{"compound": "Mg₃Hf₅B₈", "space_group": "P3̄m1", "method": "DFT-r2SCAN", "D_calc [g cm⁻³]": 8.41, "decomposition energy (negative if stable) [meV atom⁻¹]": 11, "atomisation energy per atom [eV atom⁻¹]": 6.20, "DOS(EF) [per eV per atom]": 0.21}
{"compound": "CaCu₃Al₂Os₂O₁₂", "space_group": "Pn3̄", "method": "r2SCAN+U", "modulus of rigidity [GPa]": 122, "tensile modulus [GPa]": 311}
{"compound": "CuGePSe", "space_group": "R3m", "method": "DFT-r2SCAN", "formation enthalpy [eV atom⁻¹]": -0.2}
{"compound": "Y₂Co₃Ru", "space_group": "R3̄m", "system": "no spin", "method": "DFT-r2SCAN", "formation enthalpy [eV atom⁻¹]": 0.0}
{"compound": "NiAuB", "space_group": "P-3m1", "method": "DFT-r2SCAN", "D_calc [g cm⁻³]": 12.41, "decomposition energy (negative if stable) [meV atom⁻¹]": 378, "atomisation energy per atom [eV atom⁻¹]": 4.54, "DOS(EF) [per eV per atom]": 0.25}
{"compound": "Au3Sb4", "space_group": "P2/m", "system": "no spin", "method": "r2SCAN+rVV10", "D_calc [g cm⁻³]": 10.20, "atomisation energy per atom [eV atom⁻¹]": 3.12, "DOS(EF) [per eV per atom]": 0.426}
{"compound": "SrZrO3", "space_group": "P21/c", "lab value": "SrZrO3 (Pnma): volume 13.79 Å³/atom (diffraction)", "method": "DFT-r2SCAN", "volume [A^3/atom]": 15}
{"compound": "Na2ZnBe2O4", "space_group": "Cm", "method": "DFT-r2SCAN", "D_calc [g cm⁻³]": 2.86, "decomposition energy (negative if stable) [meV atom⁻¹]": 151, "atomisation energy per atom [eV atom⁻¹]": 4.54}
{"compound": "CsClO4", "space_group": "I41/amd", "method": "DFT-HSE06", "calculated energy band gap [eV]": 7.7}
{"compound": "Cs₂MnI₄", "space_group": "P2₁/m", "method": "r2SCAN+U+rVV10", "formation enthalpy [eV atom⁻¹]": -1.4}
{"compound": "YCo5", "space_group": "P6/mmm", "lab value": "ordered moment 1.77 μB (for Co, polarized neutron diffraction), saturation magnetisation 1.06 T (hexagonal)", "method": "DFT-r2SCAN", "maximum local moment m_max [Bohr magnetons]": 1.86, "Js [T]": 1.12, "absolute value of the spin polarization at EF [%]": 80}
{"compound": "Na₂Ti₅Se₈", "space_group": "C2/m", "method": "DFT-r2SCAN", "decomposition energy (negative if stable) [meV atom⁻¹]": 46, "DOS(EF) [per eV per atom]": 0.33}
{"compound": "1T-MnO₂", "space_group": "P3̄m1", "lab value": "MnO2 (P42/mnm): volume 9.24 Å³/atom (diffraction)", "method": "r2SCAN+U", "volume [A^3/atom]": 11}
{"compound": "ScFeC2", "space_group": "P4/nmm", "method": "DFT-r2SCAN", "maximum local moment m_max [Bohr magnetons]": 2.13, "Js [T]": 0.00, "absolute value of the spin polarization at EF [%]": 0.00, "energy of the lowest non-ferromagnetic order relative to the ferromagnetic state [meV per magnetic atom]": -72}
{"compound": "beta-Si₃N₄", "lab value": "shear modulus 123 GPa (β), Young's modulus 304 GPa (β, ceramic, sintered)", "method": "DFT-r2SCAN", "modulus of rigidity [GPa]": 131.3, "tensile modulus [GPa]": 336}
{"compound": "CuMnS₄", "space_group": "P2₁/c", "method": "DFT-r2SCAN", "modulus of rigidity [GPa]": 39, "tensile modulus [GPa]": 100}